Simulation summary

When Y (P63/mmc) is measured, a = 3.65, c = 5.73 Å (293 K). With PBE0, we obtain for alpha-Y a lattice constant a of 3.652 Å and a lattice constant c of 5.881 Å. In experiments on NbMn2 (P63/mmc), a = 4.891, c = 7.969 Å (MgZn2 type (C14)). Calculations on NbMn2 (P63/mmc) with BEEF-vdW yield a lattice constant a of 4.845 Å and a lattice constant c of 7.964 Å. Calculations on Hg7InS6Cl5 (P-1) with revPBE+D3 yield a lattice constant a of 7.441 Å, a lattice constant b of 10.269 Å, a lattice constant c of 13.787 Å, a cell angle α of 108.62 degrees, a cell angle β of 105.28 degrees and a cell angle γ of 93.85 degrees. In the lab, SiP2 (Pa-3) shows a = 5.681 Å (diffraction). Calculations on cubic SiP2 with HSEsol yield a lattice constant a of 5.663 Å. As measured, CsTbCdSe3 (Cmcm) has a = 4.261, b = 15.832, c = 11.11 Å (153 K, diffraction, on the paper's own axes). With DFT (PBEsol), we obtain for CsTbCdSe3 (Cmcm) a lattice constant a of 4.230 Å, a lattice constant b of 15.850 Å and a lattice constant c of 10.987 Å. Calculations on Rb2CO3 (P21/c) with optB88-vdW yield a lattice constant a of 5.887 Å, a lattice constant b of 10.176 Å, a lattice constant c of 7.139 Å and a cell angle β of 99.28 degrees. As measured, DyVO4 (I41/amd) has a = 7.143, c = 6.313 Å (zircon). Calculations on zircon DyVO4 with r²SCANh yield a lattice constant a of 7.105 Å and a lattice constant c of 6.256 Å. As measured, LaS (Fm-3m) has a = 5.852 Å (fcc). With revPBE+D3, we obtain for rock-salt LaS (Fm-3m) a lattice constant a of 5.793 Å.